Computed values

compound  symmetry  system  functional  remark  result  measured
orthorhombic TaNbN2(100)  Imm2  8.8 Å film  rev-vdW-DF2  -  density of states N(E) averaged over approximately EF ± 0.2 eV 0.521 states/eV per atom  -
orthorhombic CsCNS(100)  Pnma  12.3 Å film  r2SCAN+D3(BJ)-ATM  -  calculated lowest direct band-gap energy E_dir 4.911 eV  -
trigonal WMo2(10-10)  P-3m1  15.3 Å film  DFT (LDA)  -  work function φ 4.38 eV  -
rhombohedral Ag2ClBr(11-20)  R-3m  4.1 Å film  PET-OMat-S (machine-learned potential)  -  surface formation energy 0.04 J m⁻²  -
orthorhombic GaAl2P2As  Imm2  -  r2SCAN+D3(BJ)  -  calculated lowest direct band-gap energy E_dir 1.977 eV  -
trigonal Cs3Sb2Br9  -  germanium dopant on an antimony site (GeSb), 1 in 4  DFT-PBE  -  a-axis length 8.078 Å; cell parameter along the c axis 9.859 Å; doped-site bond distance d_avg, averaged over the 6 nearest neighbours 2.752 Å; relative change in volume per atom -2.736 %  -
monoclinic CoFe  C2/m  -  MACE-MPA-0 (machine-learned potential)  -  volume per atom 11.6 Å^3/atom  CoFe (Pm-3m): volume = 11.66 Å³/atom (diffraction)
orthorhombic K2S3(100)  Cmc2_1  3.6 Å film  revPBE  doubtful: it includes the strain energy of another functional's geometry  surface formation energy 0.20 J m⁻²  -
rhombohedral MgSnAs2(11-20)  R3m  6.5 Å film  PET-OMAD-S (machine-learned potential)  -  surface formation energy 0.55 J m⁻²  -
monoclinic HfSn2S4Se2  Cm  -  r2SCAN+D3(BJ)  -  a-axis length 6.402 Å; unit-cell parameter b 3.700 Å; cell parameter along the c axis 18.08 Å; crystal density 5.446 g/cc; mean nearest-neighbor separation 2.591 Å; average distance between Hf and its 6 nearest neighbours 2.606 Å  -
rhombohedral HfZrSe4(11-20)  R-3m  5.0 Å film  DFT-PBE  -  mean nearest-neighbor separation 2.634 Å; height difference between the highest and lowest nuclei in the film 3.000 Å; minimum distance between any two atoms 2.630 Å  -
M-YTaO4(010)  -  16.6 Å film  PBE0@PBE  -  ionization potential 8.74 eV  -